Computed values

TiWS$_3$Se (P3m1), +1.5% biaxial (0001) strain at constant perpendicular cell length / PBE+D3(BJ) / energy relative to the unstrained cell 5.673 meV/atom / mean in-plane stress, positive in tension 3.380 GPa
TiSSe, sheet / DFT (PBEsol) / work function 5.52 eV
YScO$_3$ (R$\bar{3}$c) / r2SCAN meta-GGA / hole mass (harmonic mean over directions) 0.804 m_e
Zr5Ge3 (P63/mcm) / r2SCAN meta-GGA / density of states within about 0.4 eV of the Fermi level 0.443 states/eV per atom
Sn$_2$GeSi (Pmm2), -1.5% [100] uniaxial strain / SevenNet-0 (machine-learned potential) (remark: doubtful: it relaxed to a cell whose proportions differ from the given one's by over 8%) / volume 28.1 Å³/atom
lautite (CuAsS) (Pnma) / DFT (PBE) / volume 20.1 Å³/atom; vs observed: volume 19.37 Å³/atom (diffraction)
La$_2$Ag$_4$InGa (R$\bar{3}$m) / PET-MAD-S 1.6 (machine-learned potential) / formation energy -0.34 eV/atom
Ga$_2$AsSb (R3m) / PET-MAD-S 1.6 (machine-learned potential) / formation energy -0.31 eV/atom
Ta$_4$Co$_7$Ni (C2/m) / DFT (PBEsol) / density 13.54 g/cm³ / mean distance to the nearest neighbour 2.474 Å / lattice constant a 8.112 Å / lattice constant b 4.705 Å / lattice constant c 8.152 Å / β of the conventional cell 109.6 °
Pd$_3$Bi$_2$S$_2$ (R$\bar{3}$m) / DFT (PBEsol) / density of states within about 0.2 eV of the Fermi level 0.448 states/eV per atom
Fe$_3$PtCo$_2$ (P4/mmm) / DFT (PBEsol) / calculated band gap 0.00 eV
Cs$_2$SnBr$_3$I$_3$ (R3m) / HSE06@PBE / calculated smallest direct gap 1.425 eV; vs observed: Cs2SnBr3I3 (cubic, Fm-3m): band gap 1.43 eV
OsRh$_3$B$_8$ (Amm2), (001) in-plane biaxial strain of -1.6% / DFT-LDA / longest distance from Os to its first shell of neighbours 2.233 Å / strain normal to the (001) plane 0.807 %
NdS (Fm$\bar{3}$m), -1.2% [001] uniaxial strain / SCAN / volume 24.1 Å³/atom; vs observed: unstrained NdS (Fm-3m): volume 23.16 Å³/atom (diffraction)
B$_4$AlNP$_4$ (R3m) / BLYP (remark: doubtful: it includes the strain energy of another functional's geometry) / formation energy -0.62 eV/atom
BaTi$_2$V$_2$O$_9$ (Pmmn) / PBE+U / largest spin moment on one atom 1.140 μB
GeBiSbTe4, sheet / DFT (PBE) / calculated band gap 0.44 eV
CuCrC$_2$O$_6$ (R$\bar{3}$) / PBE+U / volume 9.9 Å³/atom
CSi3 (Pmma) / DFT (PBEsol) / volume 15.1 Å³/atom
GaSe, 2D slab, ε$_{biax}$ = +2% in plane / DFT-LDA / electron affinity 4.26 eV
AuI (P4$_2$/ncm) / PET-MAD-S 1.6+D3(BJ) (machine-learned potential) / bulk modulus 19 GPa; vs observed: bulk modulus 18.1 GPa (295 K, synchrotron powder XRD in a diamond-anvil cell to 3.3 GPa)
Ba2FeNbO6 (P4/mmm), spins alternating (100) planes / DFT (PBE) / density of states within about 0.4 eV of the Fermi level 0.172 states/eV per atom / largest spin moment on one atom 3.514 μB / energy relative to the ferromagnetic start -27.09 meV per Fe atom
NbW3S8 (Pm) / DFT (PBEsol) / density of states within about 0.4 eV of the Fermi level 0.398 states/eV per atom
TiPdSi$_2$ (P2$_1$/m), (100) in-plane biaxial strain of -0.8% / DFT (PBE) / density of states within about 0.2 eV of the Fermi level 0.345 states/eV per atom / energy relative to the unstrained cell 1.100 meV/atom / mean in-plane stress, positive in tension -1.378 GPa
NbFeSb half-Heusler, sheared by +2.25% between the [001] and [110] axes / PET-OMat-S (machine-learned potential) / energy relative to the unstrained cell 1.844 meV/atom / shear stress 1.497 GPa
L10 NiFe (P4/mmm) / DFT (PBEsol) / net magnetic moment 1.60 μB/atom; vs observed: Fe0.5Ni0.5 (alloy, Fm-3m): saturation moment per atom 1.56 μB (single crystal, 300 K, disordered, volume magnetization)
Cd2Sn2S3Se (Cm), at 6 GPa / MACE-MPA-0 (machine-learned potential) / volume 21.8 Å³/atom
Mn$_2$ZrSnO$_6$ (R3) / PBE+U / net magnetic moment 0.00 μB/atom
La2Ag4LiMg (P4/mmm) / r2SCAN meta-GGA / volume 23.6 Å³/atom
HfSiCSn (P3m1) / r²SCAN+rVV10+SOC (remark: doubtful: it includes the strain energy of another functional's geometry) / formation energy 0.35 eV/atom
GeInSbTe4, sheet, on the lattice of GeBiSbTe4 / HSE06 hybrid DFT (remark: doubtful) / electron affinity 4.82 eV
BaYAgCuO$_5$ (P4mm), +1% biaxial (001) strain at constant perpendicular cell length / DFT (PBE) (remark: doubtful) / net magnetic moment 0.07 μB/atom